formula	symmetry	expt.	functional	calculated electronic band gap [eV]
LiCu₁₅InB₁₅S₃₂	P1	-	B3LYP	2.56
Sc2TaC2Br	P63/mmc	-	DFT (r2SCAN)	0.00
Rb₂MgP₂S₆	Pnnm	-	DD-r2SCANH with spin-orbit coupling	4.75
NaSbTe₂	R3̄m	NaSbTe2 (alloy, Fm-3m): band gap = 0.47 eV	HSE06 with spin-orbit coupling	0.97
Hf8O15	P1	-	DD-r2SCANH with spin-orbit coupling	2.81
WTeSe	Pnnm	-	hybrid DFT (HSE06)	1.51
Ba₆Hf₃O₁₀(O₂)₂	C2/m	-	r2SCAN+rVV10	3.29
KNa₁₁Rh₆F₃₆	P321	-	hybrid DFT (HSE06)	2.40
Cs₄Rb₂MgV₂O₈Te	P3̄m1	-	an optimally tuned hybrid with spin-orbit coupling	3.77
CuTe₂I	P2₁/c	optical gap = 1.2 eV (single crystal, 298 K, spectral reflectance)	r2SCAN+D4	0.90
indium(III) arsenide	-	band gap = 0.35 eV (zincblende, 300 K)	hybrid DFT (HSE06)	0.43
zinc nitride	R3̄m	Zn3N2 (cubic, Ia-3): band gap = 1.23 eV (film)	hybrid DFT (HSE06)	0.85
Zn₅Te₄Se	I4̄	-	HSEsol	2.19
Zn₃TeO₄F₄	P2/m	-	DD-r2SCANH with spin-orbit coupling	4.90
KAl₂O₂N	Amm2	-	r2SCAN+rVV10	4.24
Mg4Ag11Be	Amm2	-	DFT (r2SCAN)	0.00
Ga3Al5N8	I-43m	-	hybrid DFT (HSE06)	4.49
Nb2SiSe4Cl3	R3	-	optB86b-vdW	0.00
Li₂SrBi₃TcO₁₃	P3̄	-	hybrid DFT (HSE06)	2.87
Tl₄ZrS₄	P1̄	-	hybrid DFT (HSE06)	2.08
Li₇AlNb₂O₁₀	P2/c	-	hybrid DFT (HSE06)	4.43
La₂Y₆₈Hf₃Mo₁₁O₁₄₄	P1̄	-	hybrid DFT (HSE06)	3.59
BiSbSe₂S	Pnma	-	HSE06+D3	1.25
CeTe₂O₆	Pbcn	-	DFT (r2SCAN)	1.40
Be₂GeSiAs₄	Cc	-	r2SCAN+rVV10	0.90
Ti2Fe3Sb2	R3m	-	DFT (r2SCAN)	0.00
weberite-type La₃TaO₇	-	band gap = 4.6 eV (orthorhombic weberite)	hybrid DFT (HSE06)	5.09
Ta₂AlB₆	P6/mmm	-	DFT (PBEsol)	0.00
Ti₁₉S₂₀	Cm	-	DFT (r2SCAN)	0.00
Sr₈As₂Te₅	R3̄m	-	r2SCAN+rVV10	1.89
Ca₃PbS₄	I4₁32	-	r2SCAN+rVV10	2.82
PbZn₈Sn₃O₁₆	P2	-	r2SCAN+rVV10	1.55